When cubic cadmium(II) telluride (under uniaxial strain of -2.4% in the [110] direction) is calculated with PET-OMat-S+D3(BJ) (machine-learned potential), the volume is 34 Å³ per atom. In experiments on unstrained CdTe (F-43m), the volume is 34.01 Å³/atom (diffraction).

When RbAsF6 (rubidium hexafluoroarsenate(V)) [R-3, #148] (uniaxial strain ∥ [0001]: -2.4%, transverse dimensions constant) is calculated with WC, the computed minimum direct energy gap is 5.217 eV.

We ran GW (G₀W₀@PBE) on WMoSe4 [P-6m2, #187] (under biaxial strain of -1.2% in the (0001) plane) (remark: doubtful) and found that its computed band gap is 1.3 eV. Experimentally, Mo0.5W0.5Se2 (monolayer, P63/mmc) has an optical gap of 1.57 eV (monolayer, 300 K, photoluminescence).

When K3TaO8 [I-42m, #121] ((001) plane strained biaxially by +1.6%, remaining dimensions unchanged) is calculated with PET-OMAD-S (machine-learned potential), the strain energy Es is 2.516 meV/atom and the average in-plane normal stress (+ tensile, − compressive) is 1.617 GPa.

We ran DFT (PBEsol) on CuNi3In2 [P-6m2, #187] (under biaxial strain of -1% in the (0001) plane) (remark: doubtful) and found that its relative change in the (0001) interplanar spacing is 0.758 %.

When PbNi2O3 [Cmmm, #65] (with the lattice vectors of PbPd2O3) is calculated with DFT (PBEsol), the DOS near EF (about ±0.2 eV) is 0.758 states/eV per atom, the spin polarisation in the vicinity of the Fermi level is -52.53 % and the maximum local spin moment is 0.765 μ_B.

We ran DFT (PBE) on PdNiSi2 [P21/m, #11] and found that its enthalpy of formation is -0.5 eV per atom.

We ran DFT (PBEsol) on W2CSi [R-3m, #166] (at 1.5 GPa) and found that its computed band gap is 0.0 eV.

We ran PET-OMAD-S (machine-learned potential) on In4PSb3 [Cm, #8] and found that its volume is 32 Å³ per atom.

When Sn3S5Se [P3m1, #156] (at 1.5 GPa) is calculated with DFT-LDA, the hole effective mass (harmonic mean over directions) is 0.474 m0.

When Lu2ScAlO6 [P4/mmm, #123] is calculated with DFT (PBEsol), the volume is 11 Å³ per atom.

When Hf2SnO6 [P-3m1, #164] is calculated with optB88-vdW (remark: doubtful: it includes the strain energy of another functional's geometry), the enthalpy of formation is -3.1 eV per atom.